DFT results

1. PdAu (R-3m, no. 166): PBEsol lowest optical phonon at the zone centre (negative if imaginary) 85.47 cm⁻¹
2. SnS, 2D sheet, lattice fixed to that of SnSe: LDA calculated smallest direct gap 1.400 eV
3. CsCdClI2 (Pmmm, no. 47), under biaxial strain of +1% in the (010) plane: PBE volume 39.6 Å³ per atom
4. Y2TaNbO8 (Immm, no. 71), under 10 GPa pressure: HSE06@PBE calculated smallest direct gap 4.519 eV
5. In2Ga2SeTe3 (Fmm2, no. 42): r2SCAN calculated smallest direct gap 0.718 eV
6. BaInBi (P6_3/mmc, no. 194): PBEsol+D3(BJ) (remark: doubtful) density of states within about 0.2 eV of the Fermi level 0.714 states/eV per atom
7. chalcopyrite CuGaSe2, under 1 GPa pressure: r2SCAN (remark: without LO-TO splitting) highest zone-center phonon 250 cm⁻¹; vs experiment: CuGaSe2 (I-42d) at ambient pressure: highest zone-centre phonon = 257 cm⁻¹ (polarised infrared reflectivity)
8. CuGaHfTiO6 (R3, no. 146): PBE (remark: doubtful) hole mass (harmonic mean over directions) 4.553 m_e
9. zinc-blende CdTe (F-43m, no. 216), under biaxial strain of +2% in the (111) plane: PBE volume 37.2 Å³ per atom; vs experiment: unstrained CdTe (F-43m): volume = 34.01 Å³/atom (diffraction)
10. inverse spinel MgGa2O4 (Imma, no. 74), uniaxial strain ε = -0.8% along [010]: GFN1-xTB (tight binding) energy relative to the unstrained cell 0.309 meV/atom, uniaxial stress, positive in tension -1.171 GPa
11. FeB-type TiB, applied [001]–[010] shear of +2.25%: SevenNet-0 (machine-learned potential) energy relative to the unstrained cell 2.043 meV/atom, shear stress 2.736 GPa
12. InMn2AlSn2 (P4mm, no. 99), non-spin-polarized: LDA volume 17.3 Å³ per atom
13. K3TaNb2O9 (Cmmm), +1.6% biaxial strain in the (001) plane: PBEsol energy relative to the unstrained cell 8.769 meV/atom, mean in-plane stress, positive in tension 6.992 GPa
14. Zr2HfO6 (I4/mmm, no. 139), under 6 GPa pressure: r2SCAN volume 10.6 Å³ per atom
15. γ-Ge3N4, under biaxial strain of -1.5% in the (001) plane: r2SCAN calculated smallest direct gap 2.599 eV
16. InGa4YN6 (P3m1, no. 156), (0001)-plane biaxial strain: -1.5%, cell clamped out of plane: PBEsol electron effective mass 0.16 electron masses